Computed values

| compound | space group | system | functional | result | experiment |
|---|---|---|---|---|---|
| tetragonal NaCu2SiO4 | I-42m | - | r²SCAN | shear modulus μ 48 GPa; elastic modulus 125 GPa | - |
| triclinic lithium nickel iron oxide Li3NiFe2O6 | P-1 | - | r²SCAN+U | calculated lowest direct bandgap 1.04 eV | - |
| rocksalt AgCl | - | - | HSE | calculated E_gap 2.43 eV | band gap = 3.2 eV (indirect) |
| anti-ReO3 Cu3N | - | - | r²SCAN | mean atomic volume 13.6 Å^3/atom | volume = 13.87 Å³/atom (diffraction) |
| wurtzite AlN | P63mc | - | HSE | calculated lowest direct bandgap 5.62 eV; ρ 3.28 g/cm3; signed distance to the hull of all other phases (positive above) -1506 meV/atom | band gap = 6.3 eV (hexagonal), density = 3.23 g/cm³ (typical polycrystalline ceramic) |
| tetragonal Na2CdGeSe4 | I-42m | - | r²SCAN+rVV10 | mean atomic volume 28.3 Å^3/atom | - |
| monoclinic WTeO5 | P21 | - | HSE | calculated lowest direct bandgap 3.60 eV | - |
| RbScS2 | R-3m | - | r²SCAN+rVV10 | ρ 3.36 g/cm3; signed distance to the hull of all other phases (positive above) -59 meV/atom; cohesive energy 4.81 eV/atom | - |
| monoclinic Fe2OCl4 | C2/m | - | r²SCAN+U | total magnetic moment per atom 0.00 Bohr magnetons per atom | - |
| monoclinic Eu2(SO4)F2 | C2/c | - | r²SCAN+rVV10 | compression modulus 80 GPa | - |
| Y2AlGe2 | Immm | - | GGA-PBE | total magnetic moment per atom 0.00 Bohr magnetons per atom | - |
| orthorhombic InSiS3 | Fdd2 | non-spin-polarized | r²SCAN | calculated E_gap 1.12 eV | - |